ordered GaP0.5As0.5 (space group P3m1), -1.5% biaxial strain in the (0001) plane | PET-OMAD-S (machine-learned potential) | mean atomic volume 21 Å3/atom
PtPd4NiSi3 (space group Pm) | RPBE | mean atomic volume 14 Å3/atom
α-Mg3Sb2 | LDA | mean atomic volume 25 Å3/atom [measured: volume 26.18 Å³/atom (diffraction)]
Na2TaNbO6 (space group Fm-3m), -1% uniaxial strain along [110] | PBEsol | mean atomic volume 12 Å3/atom
GeBi2Te4 (space group R-3m), at 1.5 GPa | GFN1-xTB (tight binding) | mean atomic volume 28 Å3/atom [measured: GeBi2Te4 (R-3m) at ambient pressure: volume 29.61 Å³/atom (diffraction)]
Co3Pd5Ni2 (space group P3m1), -1.5% uniaxial strain along [11-20] | PBE | mean atomic volume 13 Å3/atom
LaB2 (space group P6/mmm), +3% biaxial strain in the (11-20) plane | PET-MAD-S 1.6 (machine-learned potential) | mean atomic volume 14 Å3/atom
Cs2CdSnBr5Cl (space group Amm2), at 6 GPa | SevenNet-0 (machine-learned potential) | mean atomic volume 31 Å3/atom
WP2 (space group C2/m), -0.75% uniaxial strain along [100] | PBEsol | mean atomic volume 14 Å3/atom [measured: unstrained WP2 (C2/m): volume 14.60 Å³/atom (diffraction)]
corundum-type In2O3 (space group R-3c) | PBE | mean atomic volume 13 Å3/atom [measured: volume 12.61 Å³/atom (diffraction)]
Mg2Pb (space group Fm-3m) | PBE | mean atomic volume 27 Å3/atom [measured: volume 26.62 Å³/atom (diffraction)]
Zn5Se4Te (space group I-4m2) | Stillinger-Weber (force field) | mean atomic volume 24 Å3/atom
MnSe2O6 (space group P21/c) | PBE+U | mean atomic volume 15 Å3/atom
TiNbGe2Si2 (space group F222), +1% uniaxial strain along [010] | PBEsol | mean atomic volume 15 Å3/atom
CuInW2O8 (space group P2) | PBE+U | mean atomic volume 12 Å3/atom [measured: CuInW2O8 (C2/c): volume 11.68 Å³/atom (diffraction)]
Zr6NiTe2 (space group P-62m) | RPBE | mean atomic volume 22 Å3/atom